DFT results

* GeScBiTe4 (space group F222): r2SCAN volume 32 Å^3/atom
* rutile ZnF2 (space group P42/mnm): GW (G0W0 from PBE) computed VBM–CBM gap 6.8 eV; vs experiment: band gap = 7.0 eV
* SbTiO₃ (space group R3m): r2SCAN volume 14 Å^3/atom
* Ba₂CaTeO₆ (space group Fm3̄m), at 12 GPa: PBEsol electron effective mass 0.50 m₀
* AgIn (space group P4mm), started as Cmm2: PBE E_form 0.0 eV atom⁻¹
* YScO3 (space group P63/mmc): PBEsol bulk elastic modulus 163 GPa
* Zn₃SeTe₂ (space group P3m1): PBE volume 28 Å^3/atom
* Rb₂VPAs (space group Immm), at 1.5 GPa: LDA computed VBM–CBM gap 0.0 eV
* ZrMoN₂ (space group C2/m), +0.8% biaxial strain in the (001) plane: PET-MAD-S 1.6 (machine-learned potential) volume 11 Å^3/atom
* InGaN2 (space group P3m1): GFN1-xTB (tight binding) volume 15 Å^3/atom
* ordered PbSnI₃.₅Br₀.₅, two-dimensional (2D) nanosheet, +1% biaxial strain in its plane: PBE (remark: doubtful) ionization potential 6.2 eV
* Sr₂BiTaO₆ (space group Pmm2): HSE06 computed VBM–CBM gap 2.7 eV
* GaScBAs₃ (space group P6₃mc): vdW-DF-C09 computed VBM–CBM gap 0.0 eV
* Rb₅Sr₂Bi₃ (space group I4/mmm): r2SCAN E_form -0.7 eV atom⁻¹
* Co₂Cu₂Al (space group Imm2), -1% uniaxial strain along [100]: PET-OMat-S (machine-learned potential) volume 12 Å^3/atom
* Cu2NiSn (space group Cmcm), -1% biaxial strain in the (001) plane: PBEsol volume 13 Å^3/atom; vs experiment: unstrained Cu2NiSn (Fm-3m): volume = 13.26 Å³/atom (diffraction)